Simulation summary

Calculations on tetragonal Cu$_2$InGaSe$_4$ (I$\bar{4}$, No. 82) with PBE0 yield a calculated E$_g$ (direct) of 1.683 eV.

With SevenNet-l3i5 (machine-learned potential), we obtain for monoclinic PbSi$_5$Ge$_6$ (C2, No. 5) a formation energy from the elements of 0.09 eV atom⁻¹.

Calculations on cubic Sr$_2$TiPbO$_6$ (Fm$\bar{3}$m, No. 225) with LAK yield a reciprocal of the direction-averaged inverse hole effective mass of 1.222 m_0.

Calculations on cubic Sr$_3$AsCl$_3$ (Pm$\bar{3}$m, No. 221) with PBEsol (remark: without LO-TO splitting) yield a maximum zone-center phonon frequency (no LO-TO splitting) of 179 cm-1.

Calculations on tetragonal LiSrGaP$_2$ (I$\bar{4}$m2, No. 119) with PET-OMat-S (machine-learned potential) yield a volume per atom of 20.0 Å³/atom.

Calculations on rutile VO$_2$ with PW91 yield an electronic DOS in a window of about ±0.2 eV centered on the Fermi energy of 0.484 states/eV per atom, a DOS spin polarization near E$_F$ of 91.82 % and a max. atomic spin moment m$_s$ of 0.915 μ_B.

Calculations on TaSbO5 (I4mm) with PBE (remark: doubtful) yield a reciprocal of the direction-averaged inverse hole effective mass of 1.553 m_0.

With PBE, we obtain for monoclinic CoAgAlAs (Pm, No. 6) (under biaxial strain of -0.75% in the (001) plane) a volume per atom of 15.5 Å³/atom.

Calculations on orthorhombic Al$_8$P$_3$As$_5$ (Amm2, No. 38) with PET-OMat-S (machine-learned potential) yield a Debye temperature from elastic constants of 426.4 K.

Calculations on Pb2ZrTiO6 (P4mm) (+1.2% biaxial strain in the (001) plane) with LDA yield a calculated E$_g$ (direct) of 1.859 eV.

Calculations on monoclinic LaYTa$_2$O$_8$ (C2, No. 5) with SevenNet-0 (machine-learned potential) yield a formation energy from the elements of -3.28 eV atom⁻¹.

With PBEsol, we obtain for tetragonal Mg$_3$SSe$_2$ (I$\bar{4}$m2, No. 119) (remark: doubtful) a reciprocal of the direction-averaged inverse hole effective mass of 0.589 m_0.

With PBEsol, we obtain for InGaAlP3 (P3m1) a CBM effective mass of 0.12 m_0.

Calculations on CsBa2AsCl2 (P-6m2) (+1.5% uniaxial strain along [11-20]) with MACE-MPA-0 (machine-learned potential) yield a strain energy E$_s$ of 0.816 meV/atom and a uniaxial stress σ (positive in tension) of 0.440 GPa.

With PBE, we obtain for tetragonal WMoO$_6$ (P4mm, No. 99) (under biaxial strain of -0.75% in the (001) plane) (remark: doubtful) a unit-cell parameter c of 4.110 angstrom, a min. O–1NN distance of 1.711 angstrom and a strain along the (001) plane normal of 1.074 %.

Calculations on triclinic K$_2$Li$_8$NbSbO$_{10}$ (P1, No. 1) with r2SCAN yield a CBM effective mass of 1.09 m_0.

With r2SCAN, we obtain for Sc2AlP3 (P-6m2) (at 2.5 GPa) a change in cell volume of -2.351 %.

With r2SCAN, we obtain for rhombohedral Fe$_2$PtNi (R$\bar{3}$m, No. 166) an electronic DOS in a window of about ±0.2 eV centered on the Fermi energy of 0.873 states/eV per atom, a mean Fermi speed of 3.667 10⁵ m/s, a DOS spin polarization near E$_F$ of -66.48 % and a max. atomic spin moment m$_s$ of 2.991 μ_B.

With PBE, we obtain for monoclinic SbBO$_3$ (P2$_1$/m, No. 11) a formation energy from the elements of -1.81 eV atom⁻¹.

With PBE, we obtain for tetragonal SbTe$_4$ (P4/mcc, No. 124) (same cell size and shape as NbTe$_4$) a mean nearest-neighbour distance of 2.915 angstrom and a mean bond length between the Sb site and its 8 nearest neighbours of 3.231 angstrom.

Calculations on monoclinic Ti$_4$FeS$_8$ (C2/m, No. 12) (at p = 5 GPa) with PBEsol yield an electronic DOS in a window of about ±0.4 eV centered on the Fermi energy of 0.438 states/eV per atom.

With PBEsol, we obtain for orthorhombic Ni$_3$Au (Imm2, No. 44) (under biaxial strain of +0.5% in the (010) plane) a maximum distance from Au to its first-shell neighbors of 2.680 angstrom and a strain along the (010) plane normal of -0.405 %.

Calculations on a two-dimensional crystal of HfNbSe$_4$ (+0.5% in-plane uniaxial strain perpendicular to the shortest lattice vector) with PBEsol (remark: doubtful) yield an electronic DOS in a window of about ±0.2 eV centered on the Fermi energy of 0.429 states/eV per atom.

With r2SCAN, we obtain for a two-dimensional crystal of Bi$_3$SbTe$_6$ a CBM depth below vacuum of 4.20 eV.

Calculations on trigonal Co$_9$Al$_2$Ge (P$\bar{3}$m1, No. 164) with PBEsol yield a formation energy from the elements of -0.15 eV atom⁻¹.

Calculations on hexagonal La$_2$Co$_2$I (P$\bar{6}$m2, No. 187) with PBEsol yield a volume per atom of 24.2 Å³/atom.

As measured, AgBiSe2 (R-3m) has a volume of 24.77 Å³/atom (diffraction). With PBE, we obtain for trigonal AgBiSe$_2$ (P3m1, No. 156) a volume per atom of 32.5 Å³/atom.

Calculations on trigonal W$_2$Mo$_2$SeTe$_7$ (P3m1, No. 156) (under biaxial strain of -2% in the (0001) plane) with optB88-vdW yield a CBM effective mass of 0.66 m_0.

Calculations on rhombohedral PbCdSSe (R3m, No. 160) with LDA (remark: doubtful: it includes the strain energy of another functional's geometry) yield a formation energy from the elements of -0.49 eV atom⁻¹.

Calculations on ZrVSi2 (Pmn21) (+1.8% shear strain between [001] and [010]) with PBEsol yield an electronic DOS in a window of about ±0.2 eV centered on the Fermi energy of 0.667 states/eV per atom, a strain energy E$_s$ of 1.546 meV/atom and a shear stress component of 1.841 GPa.

With optB88-vdW, we obtain for orthorhombic SnGeTe$_2$ (Pmn2$_1$, No. 31) (under biaxial strain of +1.6% in the (010) plane) a strain energy E$_s$ of 3.211 meV/atom and a mean in-plane stress (negative in compression) of 0.973 GPa.

Measurements on SrCoO3 (cubic perovskite, Pm-3m) find an ordered moment of 2.5 μB (single crystal, for Co, high-pressure synthesis). With rSCAN, we obtain for cubic perovskite SrCoO3 (Pm-3m) (-3% biaxial strain in the (001) plane) an electronic DOS in a window of about ±0.2 eV centered on the Fermi energy of 0.550 states/eV per atom, a DOS spin polarization near E$_F$ of -69.31 %, a max. atomic spin moment m$_s$ of 2.087 μ_B, a strain energy E$_s$ of 11.78 meV/atom and a mean in-plane stress (negative in compression) of -6.977 GPa.